Calculated properties

Within rigid-ion Morse (force field), silicon dioxide (SiO2) (No. 82) (remark: doubtful) is found to have an atomic volume of 16.0 Å³/atom. Experiment gives SiO2 (P3221) a volume of 13.03 Å³/atom (diffraction).